## PbSnS₃ [Pnma], (010) slab, 3.9 Å film
DFT (LDA) results
conduction band minimum below the vacuum level: 4.1 eV

## Y2S3 [Pnma]
DFT-r2SCAN results
volume per atom: 22 A^3/atom
experiment: Y2S3 (P21/m): volume 23.57 Å³/atom (293 K, diffraction)

## Ca2Cu2AsSb [P-6m2], neutral Cu vacancy (next to 3 As), 24-atom cell
DFT-r2SCAN results
D(E) averaged from about 0.4 eV below to about 0.4 eV above EF: 0.143 states/eV per atom

## cubic Laves phase PuPt₂, neutral plutonium vacancy, 24-atom cell
DFT-PBEsol results
average outward displacement of the defect's nearest neighbors: -0.030 Å
maximum host-atom displacement: 0.214 Å

## BaMgY₂O₅ [Immm], (100) slab, 5.6 Å film
DFT-r2SCAN results
E_surf: 1.5 J m-2

## ZnGeN₂ [R3m], (112̄0) slab, 6.4 Å film
DFT-r2SCAN results
conduction band minimum below the vacuum level: 4.8 eV

## BaZnIn [C2/m], (010) slab, 5.0 Å film
DFT-PBEsol results
calculated band gap: 0.0 eV

## rock-salt InAs, bismuth on the indium site, 1 in 16
DFT (LDA) results
D(E) averaged from about 0.4 eV below to about 0.4 eV above EF: 0.529 states/eV per atom

## LiH₂N [C2/c], ultrathin sheet, 1 layer
HSE06+D3 results
thickness between the outermost atoms: 3.400 Å
lattice constant a: 3.364 Å
b lattice parameter: 4.695 Å

## CuAgGa₂Se₄ [I4̄]
DFT-PBEsol results
Voigt–Reuss–Hill shear modulus: 24.04 GPa
E_VRH: 64.23 GPa
mixing energy relative to CuGaSe₂ and AgGaSe₂ in the I4̄2d structure: 7.825 meV/atom
VRH Poisson's ratio: 0.336
vL (polycrystal): 4.139 km/s
S-wave velocity of the polycrystalline material: 2.057 km/s

## Y3Cu8Ga [Cm], Ta substituting for Y (next to 12 Cu, 1 Ga and 3 Y), 1 in 9
DFT-HSE06 results
remark: doubtful: it includes the strain energy of another functional's geometry
substitution energy: 2.1 eV

## Ga2AlN3 [C2221]
DFT-r2SCAN results
lattice constant a: 4.452 Å
b lattice parameter: 13.36 Å
cell parameter along the c axis: 4.457 Å

## SrCa₂Au₃ [P4/mmm]
DFT (LDA) results
D(E) averaged from about 0.2 eV below to about 0.2 eV above EF: 0.677 states/eV per atom

## Nb₃W [R3̄m]
PET-MAD-S 1.6 (machine-learned potential) results
Voigt–Reuss–Hill shear modulus: 33.89 GPa
E_VRH: 94.07 GPa
elastic tensor component C11: 186.3 GPa
elastic tensor component C12: 125.5 GPa
elastic tensor component C13: 112.0 GPa
elastic tensor component C33: 188.2 GPa

## ZnIn₆GeN₈ [Pm], cadmium on the indium site (site 6 of 6), 1 in 12
PET-OMat-S (machine-learned potential) results
substitution energy: 1.7 eV

## Ba₂CuO₃ [Immm], niobium on the copper site, 1 in 5
SevenNet-l3i5 (machine-learned potential) results
substitution energy: -3.1 eV